fluorite-type cobalt disilicide (110), 9.4 Å thick; DFT (LDA) (remark: doubtful: it includes the strain energy of another functional's geometry); γ$_{surf}$ 2.10 J/m²
ordered In$_{0.25}$Ga$_{0.25}$Al$_{0.5}$Sb [#16]; DFT (r2SCAN); DOS near E$_{F}$ (about ±0.4 eV) 0.350 states/eV per atom
ordered In$_{0.5}$Al$_{0.5}$N (100) [#31], 8.2 Å thick; DFT-PBEsol; theoretical direct gap E$_{g}$,dir 1.145 eV [experiment: In0.5Al0.5N (alloy, wurtzite, P63mc): optical gap 2.56 eV (film, sputtered on sapphire, degenerate n-type 10^20-10^21 cm-3, Burstein-Moss shifted)]
ordered Cd$_{0.5}$Mg$_{0.25}$Zn$_{0.25}$Cl$_{2}$, free-standing 2D crystal; hybrid DFT (HSE06); ionization energy 8.90 eV
Hf$_{2}$CoCuGe$_{2}$ (11-20) [#160], 6.2 Å thick; DFT-PBEsol; vacuum work function 4.33 eV
ordered MgSn$_{0.5}$Ge$_{0.5}$O$_{3}$ [#146], neutral Ge-site vacancy, 40 atoms per supercell; DFT-PBEsol; total spin moment per cell 4.001 μ_B; largest local spin magnetic moment μ$_{spin}$ 0.474 μ_B
orthorhombic germanium(II) sulfide, free-standing 2D crystal, layer count 4; HSE06@PBE; ionization energy 5.39 eV [experiment: GeS (orthorhombic layered, Pnma): ionisation energy 5.74 eV (XPS)]
Mo (molybdenum), (001) facet, 11.1 Å thick; DFT-PBE; vacuum work function 3.89 eV [experiment: work function 4.53 eV (bcc, single crystal, (001) face)]
Hf$_{2}$ZrC$_{3}$ (10-10) [#164], 8.5 Å thick; DFT (r2SCAN) (remark: doubtful: it includes the strain energy of another functional's geometry); γ$_{surf}$ 4.23 J/m²
GeSi2O6 [C2], Al substituting for Si, 1 in 8; DFT-PBE; theoretical max. energy gap near E$_{F}$ 4.323 eV; theoretical energy of the lowest unoccupied state relative to the highest occupied state 0.018 eV
Pt3Se5S [R3], sheet, 3 layers; PBE+D3(BJ) (remark: doubtful); conduction band minimum below the vacuum level 4.89 eV
Ga4P2AsSb [R3m], (11-20) surface, 6.1 Å film; PBE+D3; conduction band minimum below the vacuum level 4.68 eV
KF [Fm-3m]; DFT-PBEsol; atomic volume 18.7 Å³/atom [experiment: volume 19.11 Å³/atom (diffraction)]
ordered Ba$_{0.5}$Sr$_{0.5}$GeO$_{3}$ [#123], neutral Ge-site vacancy, 40-atom host supercell, chemical potentials taken from the elemental phases; DFT-PBE (remark: doubtful: it includes the strain energy of another functional's geometry); E$_{form}$ 7.31 eV
Pd$_{2}$Si (dipalladium silicide) [#139], neutral Pd-site vacancy, +1.5% biaxial (001) strain, 24-atom supercell, Si-rich conditions; DFT (LDA) (remark: doubtful: it includes the strain energy of another functional's geometry); E$_{form}$ 1.19 eV
LiSr$_{3}$IrO$_{6}$ [#167]; DFT-PBEsol; E$_{form}$ -2.23 eV per atom